Computed values

| crystal | space group | case | theory | remark | result | experimental value |
|---|---|---|---|---|---|---|
| PtTiTe4 | P2/m, #10 | at p = 2 GPa | PBE+D3(BJ) | - | average volume per atom 25 Å³/atom | - |
| MoNb | Cmmm, #65 | applied [010]–[100] shear of +1.5% | LDA | - | computed energy gap 0.0 eV | - |
| PbTe | P63/mmc | - | PBE | - | computed lowest direct bandgap 1.039 eV | PbTe (rocksalt, Fm-3m): smallest direct gap = 0.32 eV (300 K) |
| GaLiSTe | P3m1, #156 | - | PBE | - | average volume per atom 21 Å³/atom | - |
| 4H-copper | P6_3/mmc, #194 | - | LDA | - | average volume per atom 11 Å³/atom | Cu (Fm-3m): volume = 11.49 Å³/atom (180 K, diffraction) |
| As4S4TeSe | Imm2 | - | LDA | doubtful: it relaxed to a cell whose proportions differ from the given one's by over 8% | average volume per atom 23 Å³/atom | - |
| RhRu5NbTa | Pmm2, #25 | - | PBE | - | D_calc 12.42 g/cm³; average nearest-neighbour interatomic distance 2.743 angstrom; a-axis lattice constant 3.891 angstrom; lattice parameter b 3.908 angstrom; unit-cell parameter c 7.758 angstrom; mean Rh-site bond distance (CN = 12) 2.755 angstrom | - |
| ordered SnSe1.25S0.75 | Cm, #8 | - | MACE-MPA-0+D3(BJ) (machine-learned potential) | without LO-TO splitting | top zone-centre optical mode 285 cm^-1 | - |
| TaW2Cr2 | I4/mmm | - | LDA | - | average volume per atom 14 Å³/atom | - |
| Ga4AsBi3 | Amm2, #38 | - | PBE | - | computed energy gap 0.0 eV | - |
| GeSi2 | P3m1, #156 | in the SnSi2 lattice | LAK | - | computed energy gap 0.9 eV | - |
| Ti3Co3GeSi2 | P-6 | - | r2SCAN | - | net magnetic moment μ 0.1 Bohr magnetons per atom | - |